Computed values

ordered ZnSe0.75Te0.25 in Cm | DFT-LDA | bulk modulus K: 66 GPa
Ca1 O3 Ta1 in Pm-3m | SevenNet-l3i5 (machine-learned potential) | bulk modulus K: 197 GPa
Ge in P43212 | AM05 | bulk modulus K: 57 GPa; vs experiment: bulk modulus = 76 GPa (Ge-III, st12, pressure derivative fixed at 5, compression)
pyrite-type RuTe2 | DFT-LDA | bulk modulus K: 132 GPa
Ga1 Si1 Ti2 in P63/mmc | PET-OMAD-S (machine-learned potential) | bulk modulus K: 104 GPa
As1 Cr1 O4 in Cmcm | SevenNet-0 (machine-learned potential) (remark: not the ground state) | bulk modulus K: 89 GPa
Si in Ia-3 | GFN1-xTB (tight binding) | bulk modulus K: 70 GPa; vs experiment: bulk modulus = 117 GPa (Si-III (bc8), pressure derivative fixed at 5, compression)
B2 NiAl in Pm-3m | MEAM (force field) | bulk modulus K: 159 GPa; vs experiment: bulk modulus = 158 GPa
cubic Laves phase HfZn2 | DFT (PBEsol) | bulk modulus K: 130 GPa
Ge1 Mg2 O4 Zn1 in P4mm | SevenNet-l3i5 (machine-learned potential) | bulk modulus K: 40 GPa
Mo2 N3 W1 in P-3m1 | PET-OMAD-S (machine-learned potential) | bulk modulus K: 353 GPa
C5 Pb2 Si3 in P3m1 | PET-OMat-S (machine-learned potential) | bulk modulus K: 141 GPa
Cu1 Se6 Sr2 W1 in Fm-3m | PET-OMAD-S (machine-learned potential) | bulk modulus K: 65 GPa
Fe1 Mn1 Ni6 in P4/mmm | MACE-MPA-0 (machine-learned potential) | bulk modulus K: 197 GPa
ordered ZnS0.75Te0.25 in P3m1 | DFT (PBEsol) | bulk modulus K: 68 GPa
SrTiO3 in Pm-3m, on the lattice of SrFeO3 | DFT (PBEsol) | bulk modulus K: 258 GPa; vs experiment: unstrained SrTiO3 (Pm-3m): bulk modulus = 174.1 GPa (adiabatic)
In3 O6 Sc1 in R3 | PET-OMat-S (machine-learned potential) | bulk modulus K: 154 GPa
Ir1 Ni3 Si4 in Pm | MACE-MPA-0 (machine-learned potential) | bulk modulus K: 169 GPa
hcp Pd in P63/mmc | PET-OMAD-S (machine-learned potential) | bulk modulus K: 196 GPa; vs experiment: Pd (fcc, Fm-3m): bulk modulus = 180.8 GPa
Ga2 Ge1 In2 Te5 in R3m | PET-OMat-S (machine-learned potential) | bulk modulus K: 40 GPa
Pt1 Ru1 Ta1 Ti1 in Pmmm | PET-OMat-S (machine-learned potential) | bulk modulus K: 217 GPa
Cl1 H2 Y1 in P6/mmm | PET-OMAD-S (machine-learned potential) | bulk modulus K: 61 GPa
pyrite-type GeO2 | DFT (PBEsol) | bulk modulus K: 257 GPa; vs experiment: GeO2 (amorphous): bulk modulus = 23.9 GPa
Sr2AsNbO6 in P4/mmm | SevenNet-l3i5 (machine-learned potential) | bulk modulus K: 124 GPa
TiSi4C5 in I-4m2 | PET-OMat-S (machine-learned potential) | bulk modulus K: 192 GPa
Ga1 In1 N3 Sc1 in Imm2 | optB88-vdW | bulk modulus K: 135 GPa
fluorite-type SnO2 | SevenNet-0 (machine-learned potential) | bulk modulus K: 194 GPa; vs experiment: SnO2 (rutile, P42/mnm): bulk modulus = 218 GPa (K' fixed at 7)
W3Mo3PtAg in Pmmm | r2SCAN meta-GGA | bulk modulus K: 275 GPa
Cu in Fm-3m | DFT (PBE) | bulk modulus K: 141 GPa; vs experiment: bulk modulus = 137 GPa
Fe3 In2 Mo3 in R-3m | MACE-MPA-0 (machine-learned potential) | bulk modulus K: 151 GPa
Ag2 Hg1 Si1 Te4 in I-42m | DFT (PBEsol) | bulk modulus K: 48 GPa
Cu2 Ga1 O4 Sc1 in P-3m1 | DFT (PBEsol) | bulk modulus K: 154 GPa